As measured, LiCl (Fm-3m) has a highest zone-centre phonon of 201 cm⁻¹ (film, far-infrared transmission).
Task: estimate the vdW-DF-cx result for rock-salt LiCl (remark: without LO-TO splitting).
Answer: highest Γ-point phonon frequency 216 cm-1

Experimentally, Ge (Fd-3m) has a highest zone-centre phonon of 301 cm⁻¹ (Raman spectroscopy).
Task: estimate the rVV10 result for Ge (remark: without LO-TO splitting).
Answer: highest Γ-point phonon frequency 262 cm-1

Measurements on BaO (Fm-3m) find a highest zone-centre phonon of 146 cm⁻¹ (infrared TO mode).
Task: estimate the rev-vdW-DF2 result for rock-salt BaO (Fm-3m) (remark: without LO-TO splitting).
Answer: highest Γ-point phonon frequency 101 cm-1

Task: estimate the PET-OMat, harmonic, on a structure that the potential relaxed and DFT didn't result for tetragonal BiOCl (remark: without LO-TO splitting).
Answer: highest Γ-point phonon frequency 480 cm-1

As measured, ZnS (F-43m) has a highest zone-centre phonon of 277 cm⁻¹ (Raman scattering at room temperature).
Q: What does PBEsol give for zinc-blende ZnS (remark: without LO-TO splitting)?
A: The highest Γ-point phonon frequency is 279 cm-1.

In the lab, YbPO4 (I41/amd) shows a highest zone-centre phonon of 1065 cm⁻¹ (295 K, micro-Raman).
Task: estimate the revPBE result for YbPO4 (I41/amd) (remark: without LO-TO splitting).
Answer: highest Γ-point phonon frequency 985 cm-1

Task: estimate the LAK result for MgFe2O4 (Imma) (remark: without LO-TO splitting).
Answer: highest Γ-point phonon frequency 688 cm-1

Measurements on Sb2Te3 (R-3m) find a highest zone-centre phonon of 165 cm⁻¹ (rhombohedral, Raman spectroscopy).
Task: estimate the rVV10 result for rhombohedral Sb₂Te₃ (remark: without LO-TO splitting).
Answer: highest Γ-point phonon frequency 156 cm-1

Experiment gives LiTi2O4 (Fd-3m) a highest zone-centre phonon of 625.4 cm⁻¹ (film, 294 K, polarised Raman scattering).
Task: estimate the vdW-DF-cx result for spinel LiTi₂O₄ (Fd-3m, no. 227) (remark: without LO-TO splitting).
Answer: highest Γ-point phonon frequency 629 cm-1

In the lab, AlP (F-43m) shows a zone-centre TO phonon of 54.6 meV (300 K).
Task: estimate the OFR2 result for zinc-blende AlP (F-43m) (remark: without LO-TO splitting).
Answer: highest Γ-point phonon frequency 435 cm-1

In the lab, AgF (Fm-3m) shows a zone-centre TO phonon of 176 cm⁻¹ (low temperature).
Q: What does BLYP give for rock-salt AgF (Fm-3m) (remark: without LO-TO splitting)?
A: The highest Γ-point phonon frequency is 141 cm-1.

Measurements on MgO (Fm-3m) find a highest zone-centre phonon of 396.5 cm⁻¹ (rocksalt, single crystal, 295 K, infrared reflectance).
Q: What does HSE06+D3 give for MgO (remark: without LO-TO splitting)?
A: The highest Γ-point phonon frequency is 428 cm-1.